{"formula": "hexagonal AlCa3Na3P4", "sg": "#186", "case": "silicon at the phosphorus position (Si_P) (4-fold site), 1-in-16 replacement", "xc": "DFT-PBEsol", "remark": "doubtful: the moment doesn't fit the electron count, so bands are partly filled on this k-mesh", "calculated largest gap near EF [eV]": 0.889, "calculated HOMO-LUMO gap [eV]": 0.000}
{"formula": "SrTe2", "sg": "Pnma", "case": "neutral Te vacancy (8-fold site), 24-atom cell", "xc": "DFT (LDA)", "remark": "doubtful: the cells may differ in a second way, such as a distortion that only some of them made, so their differences needn't come from the stated change", "calculated largest gap near EF [eV]": 0.845, "calculated HOMO-LUMO gap [eV]": 0.845}
{"formula": "Zn4SSe3", "sg": "P-4m2", "case": "Cu substituting for Zn (next to 4 Se), 1 in 16", "xc": "DD-PBE0", "calculated largest gap near EF [eV]": 1.722, "calculated HOMO-LUMO gap [eV]": 0.000}
{"formula": "triclinic Sn3Ge3STe5", "sg": "#1", "case": "neutral tin-site vacancy (V_Sn) (next to 6 Te), supercell size: 24 atoms", "xc": "DFT (LDA)", "calculated largest gap near EF [eV]": 0.441, "calculated HOMO-LUMO gap [eV]": 0.000}
{"formula": "rhombohedral Cu3K2CsSb2", "sg": "#166", "case": "neutral potassium interstitial (K_i), supercell size: 32 atoms", "xc": "DFT-HSE06", "calculated largest gap near EF [eV]": 1.181, "calculated HOMO-LUMO gap [eV]": 0.000}
{"formula": "orthorhombic GeS2", "sg": "#43", "case": "selenium at the germanium position (Se_Ge) (site 1 of 2), 1-in-12 replacement", "expt.": "undoped GeS2 (amorphous): optical gap 3.15 eV", "xc": "DFT (LDA)", "calculated largest gap near EF [eV]": 1.608, "calculated HOMO-LUMO gap [eV]": 1.608}
{"formula": "cubic antiperovskite SnCa3O", "case": "chlorine at the tin position (Cl_Sn), 1-in-7 replacement", "xc": "DFT-HSE06", "calculated largest gap near EF [eV]": 0.741, "calculated HOMO-LUMO gap [eV]": 0.000}
{"formula": "Mg2SiO4", "sg": "Cmc21", "case": "Cu substituting for Mg (4-fold site), 1 in 20", "expt.": "undoped Mg2SiO4 (forsterite, olivine, Pnma): band gap 8.8 eV (approximate)", "xc": "r2SCAN-L", "remark": "doubtful", "calculated largest gap near EF [eV]": 3.047}
{"formula": "hexagonal ScLuO3", "sg": "#194", "xc": "DD-RSH-CAM", "calculated largest gap near EF [eV]": 6.341, "calculated HOMO-LUMO gap [eV]": 6.341}
{"formula": "hexagonal InYO3", "sg": "#185", "case": "lutetium at the yttrium position (Lu_Y) (site 2 of 2), 1-in-6 replacement", "expt.": "undoped InYO3 (P63cm): band gap 3.8 eV (powder, diffuse reflectance edge)", "xc": "DD-RSH-CAM", "calculated largest gap near EF [eV]": 4.756, "calculated HOMO-LUMO gap [eV]": 4.756}
{"formula": "monoclinic ZnCu2SiS4", "sg": "#7", "case": "germanium at the silicon position (Ge_Si), 1-in-4 replacement", "expt.": "undoped ZnCu2SiS4 (orthorhombic, wurtzite-derived, Pmn21): band gap 3.04 eV", "xc": "optPBE-vdW", "calculated largest gap near EF [eV]": 1.374, "calculated HOMO-LUMO gap [eV]": 1.374}
{"formula": "orthorhombic Tl2O2ClBr", "sg": "#25", "xc": "TASK", "calculated largest gap near EF [eV]": 1.558, "calculated HOMO-LUMO gap [eV]": 1.558}
{"formula": "BaI2O6", "sg": "C2/c", "case": "S substituting for O (site 3 of 3), 1 in 24", "xc": "RS-DDH", "calculated largest gap near EF [eV]": 5.256, "calculated HOMO-LUMO gap [eV]": 5.256}
{"formula": "hexagonal BaTiO3", "sg": "P63/mmc", "case": "V substituting for Ti (site 1 of 2), 1 in 6", "expt.": "undoped BaTiO3 (P4mm): band gap 3.2 eV", "xc": "r2SCAN+D3(BJ)", "remark": "doubtful: the cell's symmetry or starting geometry may have kept it from a lower structure", "calculated largest gap near EF [eV]": 0.943, "calculated HOMO-LUMO gap [eV]": 0.216}
{"formula": "wolframite-type MgMoO4", "sg": "P2/c", "case": "Sn substituting for Mg, 1 in 4", "expt.": "undoped MgMoO4 (C2/m): band gap 4.97 eV (single crystal, optical absorption edge)", "xc": "DD-RSH-CAM", "calculated largest gap near EF [eV]": 3.677}
{"formula": "triclinic TaLa3O7", "sg": "#2", "case": "nitrogen at the oxygen position (N_O) (site 6 of 7), 1-in-28 replacement", "expt.": "undoped TaLa3O7 (orthorhombic weberite, Cmcm): band gap 4.6 eV", "xc": "r2SCAN0", "calculated largest gap near EF [eV]": 3.924, "calculated HOMO-LUMO gap [eV]": 3.924, "net spin magnetic moment per cell [Bohr magnetons]": 1, "highest spin moment of any atom [Bohr magnetons]": 0.757}
{"formula": "triclinic HMnCl3", "sg": "#2", "case": "neutral chlorine-site vacancy (V_Cl) (site 2 of 3), supercell size: 30 atoms", "xc": "DFT (LDA)", "remark": "not the ground state; doubtful", "calculated largest gap near EF [eV]": 0.689}
{"formula": "monoclinic AlIn4ScN6", "sg": "#5", "case": "neutral scandium-on-indium antisite (Sc_In) (site 4 of 4), supercell size: 36 atoms", "xc": "DFT-r2SCAN", "calculated largest gap near EF [eV]": 1.504, "calculated HOMO-LUMO gap [eV]": 1.504}
{"formula": "SiWO5", "sg": "C2/c", "xc": "DFT (LDA)", "calculated largest gap near EF [eV]": 2.432, "calculated HOMO-LUMO gap [eV]": 2.432}
{"formula": "AcCd2BiO6", "sg": "R3", "case": "Ga substituting for Cd (site 2 of 2), 1 in 6", "xc": "RS-DDH", "calculated largest gap near EF [eV]": 1.741, "calculated HOMO-LUMO gap [eV]": 0.000}
{"formula": "Ca4N2BrI", "sg": "R-3m", "case": "Te substituting for Br, 1 in 4", "xc": "DFT-r2SCAN", "remark": "doubtful: the moment doesn't fit the electron count, so bands are partly filled on this k-mesh", "calculated largest gap near EF [eV]": 2.556, "calculated HOMO-LUMO gap [eV]": 0.000}
{"formula": "orthorhombic B5N3PAs", "sg": "#44", "case": "neutral boron-on-nitrogen antisite (B_N) (site 1 of 3), supercell size: 50 atoms", "xc": "DFT-r2SCAN", "calculated largest gap near EF [eV]": 0.465, "calculated HOMO-LUMO gap [eV]": 0.000}
{"formula": "orthorhombic CoAgF4", "sg": "#65", "case": "tin at the cobalt position (Sn_Co), 1-in-4 replacement", "xc": "r2SCANh", "remark": "not the ground state; doubtful", "calculated largest gap near EF [eV]": 0.809}
{"formula": "In3GaP3As", "sg": "P3m1", "case": "neutral As vacancy, 32-atom cell", "xc": "HSEsol", "calculated largest gap near EF [eV]": 0.330, "calculated HOMO-LUMO gap [eV]": 0.000}
{"formula": "monoclinic CaBaGeS4", "sg": "#11", "case": "neutral germanium-on-calcium antisite (Ge_Ca), supercell size: 56 atoms", "xc": "DFT-HSE06", "calculated largest gap near EF [eV]": 3.420, "calculated HOMO-LUMO gap [eV]": 3.420}
{"formula": "tetragonal Mn2Sr2OSe2F2", "sg": "#139", "case": "phosphorus at the selenium position (P_Se), 1-in-8 replacement", "xc": "DFT-HSE06", "calculated largest gap near EF [eV]": 2.166, "calculated HOMO-LUMO gap [eV]": 0.000}
{"formula": "orthorhombic AgMg2F5", "sg": "#63", "case": "bromine at the fluorine position (Br_F) (site 3 of 3), 1-in-30 replacement", "xc": "TASK", "calculated largest gap near EF [eV]": 4.054, "calculated HOMO-LUMO gap [eV]": 4.054}
{"formula": "Zn2SiO4", "sg": "P-3m1", "case": "N substituting for O (4-fold site), 6.25% N", "expt.": "undoped Zn2SiO4 (willemite, R-3): band gap 5.4 eV", "xc": "DFT (LDA)", "calculated largest gap near EF [eV]": 2.280, "calculated HOMO-LUMO gap [eV]": 0.000}
{"formula": "orthorhombic Cu3CaO4", "sg": "#65", "xc": "DFT-HSE06", "remark": "doubtful", "calculated largest gap near EF [eV]": 2.615, "calculated HOMO-LUMO gap [eV]": 2.615, "highest spin moment of any atom [Bohr magnetons]": 0.650}
{"formula": "trigonal Zn4Mg4S5Se3", "sg": "#156", "case": "indium at the zinc position (In_Zn) (site 4 of 4), 1-in-12 replacement", "xc": "DD-r2SCANH", "remark": "doubtful: a missing or small moment may come from starting with too little spin, or none", "calculated largest gap near EF [eV]": 2.637, "calculated HOMO-LUMO gap [eV]": 0.000, "net spin magnetic moment per cell [Bohr magnetons]": 0.000, "highest spin moment of any atom [Bohr magnetons]": 0.023}
{"formula": "rhombohedral MnCN2", "sg": "#166", "case": "oxygen at the nitrogen position (O_N), 1-in-16 replacement", "expt.": "undoped MnCN2 (R-3m): band gap 3.4 eV (powder, 295 K, N K-edge X-ray emission and absorption)", "xc": "DFT-HSE06", "calculated largest gap near EF [eV]": 3.035, "calculated HOMO-LUMO gap [eV]": 0.000}
{"formula": "tetragonal Li2KRbSe2", "sg": "#99", "case": "bismuth at the selenium position (Bi_Se) (site 2 of 2), 1-in-8 replacement", "xc": "DFT-HSE06", "remark": "doubtful: the run may have ended in a false, metastable or unconverged electronic or spin state", "calculated largest gap near EF [eV]": 1.665, "calculated HOMO-LUMO gap [eV]": 0.000}